First-principles data

When LaYCrN4 in P21/m is calculated with r2SCAN meta-GGA, the volume is 14 A^3/atom.
We ran r2SCAN meta-GGA on UCo6Ge6 in P6/mmm and found that its volume is 13 A^3/atom.
We ran r2SCAN meta-GGA on platinum silver boride (Pt$_{3}$AgB) in C2/m, no. 12 and found that its volume is 14 A^3/atom.
We ran r2SCAN meta-GGA on strontium copper hafnium oxide (SrCu$_{3}$Hf$_{4}$O$_{12}$) in Im$\bar{3}$, no. 204 and found that its volume is 12 A^3/atom.
When Rb2(H6TeO6)(SO4) in P21/c is calculated with r2SCAN meta-GGA, the volume is 12 A^3/atom.
When chromium palladium platinum phosphide (CrPd$_{4}$PtP) in P4/mmm, no. 123 is calculated with r2SCAN meta-GGA, the volume is 15 A^3/atom.
We ran r2SCAN meta-GGA on Zr4AlC2Sb in P-6m2 and found that its volume is 18 A^3/atom.
We ran r2SCAN meta-GGA on SrAu4Ga4 in P42/nmc and found that its volume is 20 A^3/atom.
We ran r2SCAN+rVV10 on ordered SrBr$_{0.5}$Cl$_{1.5}$ in Amm2, no. 38 and found that its volume is 34 A^3/atom.
We ran r2SCAN+rVV10 on C$_{4}$H$_{12}$N$_{4}$O$_{6}$ in C2/c, no. 15 and found that its volume is 8 A^3/atom. In experiments on it, the volume is 8.91 Å³/atom (273 K, diffraction).
We ran r2SCAN meta-GGA on the Ho-Pd-Ga compound HoPdGa in Pnma, no. 62 and found that its volume is 19 A^3/atom.
We ran r2SCAN meta-GGA on cubic LaOF in F$\bar{4}$3m, no. 216 and found that its volume is 16 A^3/atom. As measured, LaOF (R-3m) has a volume of 15.96 Å³/atom (diffraction).
When calcium palladium antimonide (Ca$_{4}$Pd$_{3}$Sb$_{8}$) in P$\bar{4}$m2, no. 115 is calculated with r2SCAN+rVV10, the volume is 26 A^3/atom.
When aluminum germanide (AlGe) in P$\bar{1}$, no. 2 is calculated with r2SCAN meta-GGA, the volume is 21 A^3/atom.
We ran r2SCAN meta-GGA on ytterbium indium phosphide (YbIn$_{2}$P$_{2}$) in R$\bar{3}$m, no. 166 and found that its volume is 24 A^3/atom.
We ran r2SCAN meta-GGA on La3CS2 in Fddd and found that its volume is 24 A^3/atom.
When the W-Pd-Cu compound WPd$_{5}$Cu$_{4}$ in P4/mmm, no. 123 is calculated with r2SCAN meta-GGA, the volume is 14 A^3/atom.
We ran r2SCAN meta-GGA on lanthanum palladium aluminum germanide (La$_{2}$Pd$_{3}$AlGe$_{4}$) in P$\bar{4}$m2, no. 115 and found that its volume is 20 A^3/atom.
We ran r2SCAN meta-GGA on nickel aluminum phosphide (Ni$_{2}$AlP) in P2$_{1}$/c, no. 14 and found that its volume is 12 A^3/atom.
We ran r2SCAN meta-GGA on Y$_{6}$AsP$_{3}$S$_{2}$ in C2/m, no. 12 and found that its volume is 23 A^3/atom.
When francium lithium bromide (Fr$_{2}$Li$_{3}$Br$_{5}$) in C2/m, no. 12 is calculated with r2SCAN+rVV10, the volume is 31 A^3/atom.
We ran r2SCAN meta-GGA on La2Pt3As in Fmmm and found that its volume is 23 A^3/atom.
When CaZn2(AsO4)2 in P-1 is calculated with r2SCAN meta-GGA, the volume is 14 A^3/atom.
When LaCeS2F2 in P4mm is calculated with r2SCAN meta-GGA, the volume is 19 A^3/atom.